Calculations on a neutral As monovacancy in trigonal PtAs in P-3m1 (36-atom cell) with r²SCAN+SOC yield a density of states within about 0.4 eV of the Fermi energy of 0.402 states/eV per atom.
With r²SCAN+rVV10, we obtain for a monoclinic CoPt2Ge4(110) slab in C2/m (9.5 Å film) a γ_surf of 1.49 J/m^2.
Calculations on Ta-site Na in B-Ta2O5 (1 in 8) with HSE06 yield a calculated width of the largest electronic gap close to EF of 2.269 eV, a calculated E_LUMO − E_HOMO of 2.269 eV, a cell spin magnetic moment of 4 μ_B and a maximum site-projected spin moment of 1.325 μ_B. Measurements on undoped Ta2O5 (phase not stated) find a band gap of 4.0 eV.
Calculations on a beta-PbO2(110) slab (10.6 Å film) with HSE06 yield a calculated band gap Eg of 0.68 eV. In the lab, bulk PbO2 (β, P42/mnm) shows an optical gap of 1.7 eV.
With r2SCAN, we obtain for Y2CoIn8 in Cmmm a density of states within about 0.4 eV of the Fermi energy of 0.388 states/eV per atom.
With HSE06, we obtain for a hexagonal CoCu3(11-20) slab in P-6m2 (7.5 Å film) a calculated band gap Eg of 0.00 eV.
With LDA, we obtain for a sheet of VSnS2Se2 in P2/m (2 layers) (remark: doubtful) an electron work function of 5.86 eV.
Calculations on Al-site Si in cubic RhCuAl2 in Fm-3m (1 in 16) with HSE06 yield a substitution energy of 0.75 eV.
Calculations on Ag substituting for Cd in cubic RbCdF3 in Pm-3m (1 in 7) with PBEsol yield a substitution energy of 3.36 eV.
Calculations on rhombohedral Hf4TeS3H4Br4 in R3m with HSE06+D3 yield a HfSHBr–HfTeHBr mixing energy (R3m endmembers as reference) of 3.204 meV/atom.
With PBEsol, we obtain for a neutral P vacancy in Ba2AuP in R-3m (28-atom cell) a maximum site-projected spin moment of 0.018 μ_B.
Calculations on a slab model of the (110) surface of LaYRuCu (about 7 Å thick, with Ni for the outermost Cu) with r2SCAN (remark: doubtful) yield a density of states within about 0.2 eV of the Fermi energy of 0.590 states/eV per atom.
With r2SCAN, we obtain for PdAuAg in C2 a lattice parameter a of 4.947 angstrom, a lattice constant b of 8.572 angstrom, a unit-cell edge length c of 4.945 angstrom, a mass per unit volume of 13.84 g/cm^3, a ⟨dNN⟩ of 2.841 angstrom and a lattice parameter β (conventional cell) of 109.7 deg.
With r2SCAN, we obtain for a neutral Sc-on-Co antisite defect in tetragonal ScCoIn5 in P4/mmm (28-atom cell) an average outward relaxation of the first-neighbor shell around the defect of 0.145 angstrom and a maximum atomic displacement in the host lattice of 0.145 angstrom.
Calculations on a tetragonal Ti2TaNbC4(110) slab in P4mm (8.8 Å film) with HSE06 yield an electron work function of 3.79 eV.
Calculations on Cl-site I in a sheet of ScOCl (1 in 8) with mTASK (remark: doubtful) yield an ionization potential of 7.62 eV.
With BEEF-vdW, we obtain for the (110) surface of LaRhGe in I41md (7.6 Å film) (remark: doubtful: it includes the strain energy of another functional's geometry) a γ_surf of 1.09 J/m^2.
With PBEsol, we obtain for a tetragonal WCr2(001) slab in I4/mmm (8.8 Å film) a calculated band gap Eg of 0.00 eV.
Calculations on Cu-site Ni in tetragonal CsCu4S3 in P4/mmm (1 in 16) with HSE06 yield a density of states within about 0.4 eV of the Fermi energy of 0.303 states/eV per atom, a near-EF spin polarization of 17.31 %, a cell spin magnetic moment of 0.465 μ_B and a maximum site-projected spin moment of 1.470 μ_B.
Calculations on CsIF in I4/mmm with PBEsol (remark: without LO-TO splitting) yield a maximum zone-center phonon frequency (no LO-TO splitting) of 252 cm^-1.
With r2SCAN, we obtain for MgMoPd6 in P4/mmm a density of states within about 0.4 eV of the Fermi energy of 0.543 states/eV per atom.
Calculations on ε-GaSe with RS-DDH yield a calculated width of the largest electronic gap close to EF of 1.832 eV and a calculated E_LUMO − E_HOMO of 1.832 eV. In the lab, it shows a band gap of 1.98 eV (modulated reflectance at room temperature).
With evGW0@r²SCAN, we obtain for a neutral S vacancy (site 2 of 2) in Pb2CdS3 in Immm (30-atom cell) a calculated width of the largest electronic gap close to EF of 0.578 eV and a calculated E_LUMO − E_HOMO of 0.578 eV.
Calculations on Se-site Bi (next to 1 Se) in monoclinic AsSe2 in C2/m (1 in 24) with vdW-DF-cx yield a calculated width of the largest electronic gap close to EF of 0.242 eV and a calculated E_LUMO − E_HOMO of 0.000 eV.